DFT results

With DFT-PBE, we obtain for Ga2Co6Mn3Ge in P-3m1 (-1.5% [11-20] uniaxial strain) a largest on-site spin moment of 2.836 μB and an applied uniaxial stress (σ > 0 for tension) of -3.729 GPa.

Calculations on ordered Mg0.75Zn0.25O in P-43m ((001) biaxial strain, ε = -0.5%) with PET-OMat-S (machine-learned potential) yield an energy relative to the unstrained structure of 0.214 meV per atom and a mean in-plane stress (negative in compression) of -0.586 GPa.

With SevenNet-0 (machine-learned potential), we obtain for ZnAg in Pm-3m (lattice parameters set to AgCd values) a C11 of 9.82 GPa, a C12 of 21.59 GPa and a C44 of -2.99 GPa.

With GFN1-xTB (tight binding), we obtain for AlGa3PAs3 in R3m ((0001) biaxial strain, ε = -1%) a mean atomic volume of 22.7 Å3/atom.

Calculations on thortveitite-type Y2Si2O7 (+0.5% [010] uniaxial strain) with PBE0@PBE yield a theoretical minimum direct energy gap of 7.341 eV.

Calculations on B2 RuAl in Pm-3m (-1% uniaxial strain along [111]) with PET-OMAD-S (machine-learned potential) (remark: without LO-TO splitting) yield a highest phonon wavenumber at q = 0 (without LO–TO splitting) of 332 1/cm.

With DFT-PBEsol, we obtain for monoclinic NiP2 (remark: doubtful) a VRH shear modulus G of 72.48 GPa, a modulus of elasticity (Hill average) of 184.3 GPa, a Hill-averaged Poisson ratio of 0.272, an isotropic aggregate V_P of 7.009 km s⁻¹, a transverse elastic wave velocity in the polycrystal of 3.925 km s⁻¹ and a Debye temperature derived from elastic moduli of 537.2 K.

With hybrid DFT (HSE06), we obtain for PbSi4C5 in R3m ((0001) biaxial strain, ε = -3.6%) (remark: doubtful: the step to a band edge, which was taken from another method's bands, may not hold here) a theoretical minimum direct energy gap of 1.035 eV.

Calculations on Al2ZnO4 spinel ((001) biaxial strain, ε = +1.5%) with HSE06@PBE yield a theoretical minimum direct energy gap of 5.558 eV.

With PET-OMat-S (machine-learned potential), we obtain for cubic SnCsCl3 in Pm-3m a mean atomic volume of 35.8 Å3/atom. When it is measured, the volume is 33.35 Å³/atom (diffraction).

With DFT (LDA), we obtain for NbLi2SbO6 in R3 an E_f of -2.40 eV atom⁻¹.

Calculations on CoLiF4 in P21/c with RPBE (remark: not the ground state) yield a net spin moment of 0.67 μB/atom.

Calculations on LaSr in R-3m with PET-MAD-S 1.6 (machine-learned potential) yield a VRH shear modulus G of 8.13 GPa, a modulus of elasticity (Hill average) of 20.80 GPa, an energy relative to the Cmmm phase of -5.18 meV per atom, a Hill-averaged Poisson ratio of 0.279, an isotropic aggregate V_P of 2.449 km s⁻¹ and a transverse elastic wave velocity in the polycrystal of 1.355 km s⁻¹.

Calculations on Sm2Fe4NiB4 in C2/m with DFT-PBE yield a mean atomic volume of 12.4 Å3/atom.

Calculations on CaF2 in Fm-3m (+1.5% uniaxial strain along [110], other dimensions held) with PBE0@PBE yield a theoretical energy band gap of 10.11 eV. In experiments on unstrained CaF2 (Fm-3m), the band gap is 12.0 eV.

With DFT-PBE, we obtain for WTi2Ta3N6 in P3 ((0001) biaxial strain, ε = -1.2%) a mean atomic volume of 10.9 Å3/atom.

Calculations on Al2TeS in Fmmm with DFT (r2SCAN) yield an E_f of -0.38 eV atom⁻¹.

Calculations on Pt2CuAl in P4/mmm (+3.6% uniaxial strain along [001], other dimensions held) with EAM (force field) (remark: doubtful: it relaxed to a cell whose proportions differ from the given one's by over 8%) yield an energy relative to the unstrained structure of 14.05 meV per atom and an applied uniaxial stress (σ > 0 for tension) of 8.666 GPa.

With WC, we obtain for ZrHfCaBaO6 in F-43m (remark: doubtful: it includes the strain energy of another functional's geometry) an E_f of -3.54 eV atom⁻¹.

With DFT-PBE, we obtain for ferroelectric LiTaO3 in R3c (-1.5% biaxial strain in the (0001) plane) a theoretical minimum direct energy gap of 3.889 eV. When unstrained LiTaO3 (R3c) is measured, the smallest direct gap is 4.9 eV (298 K).

Calculations on GaN with DFT-PBEsol yield a bulk modulus of 189 GPa. In the lab, GaN (P63mc) shows a bulk modulus of 195 GPa (wurtzite).

Calculations on SnSi5 in P3m1 with PBE+rVV10L yield a theoretical energy band gap of 0.00 eV.

With DFT (LDA), we obtain for Sr2AsH in P4/mmm (-3% biaxial strain in the (001) plane) a theoretical energy band gap of 0.00 eV.

Calculations on InSe in Pnnm (lattice parameters set to InS values) with DFT-PBE yield a mean nearest-neighbor separation of 2.628 Å and an average Se-site bond length (3 nearest neighbors) of 2.667 Å.

Calculations on MoTaSe4 in P-6m2 (+2% [11-20] uniaxial strain) with rev-vdW-DF2 yield a theoretical energy band gap of 0.00 eV.

Calculations on Ru3AgPt in R3m with DFT-PBE yield an E_f of 0.23 eV atom⁻¹.

With DFT-PBE, we obtain for HfSiO4 in F-43m an electron band mass of 0.65 m_e.

With DFT (LDA), we obtain for AuLa4LiO8 in Cmmm a mass density of 7.955 g cm⁻³, a mean nearest-neighbor separation of 2.085 Å, a length of lattice vector a of 5.307 Å, a lattice constant b of 13.15 Å, a c-axis length of 5.308 Å and an average Au-site bond length (4 nearest neighbors) of 1.934 Å. Experiment gives it a = 5.762, b = 12.466, c = 5.768 Å (diffraction, on the paper's own axes).

Calculations on ordered TaAs0.5P0.5 in Imm2 ((100) biaxial strain, ε = +1.6%) with DFT-PBEsol (remark: doubtful: the k-mesh, or the interpolation on it, may be too coarse) yield a density of states within about 0.2 eV of the Fermi energy of 0.140 states/eV per atom.

Calculations on WBiI in P-6m2 (at 4 GPa) with rev-vdW-DF2 yield a density of states within about 0.2 eV of the Fermi energy of 0.873 states/eV per atom.

With PET-OMAD-S (machine-learned potential), we obtain for Sn2GeSe3 in P-3m1 an E_f of -0.37 eV atom⁻¹.

With GFN1-xTB (tight binding), we obtain for Al2PAs in F-43m a bulk modulus of 69 GPa.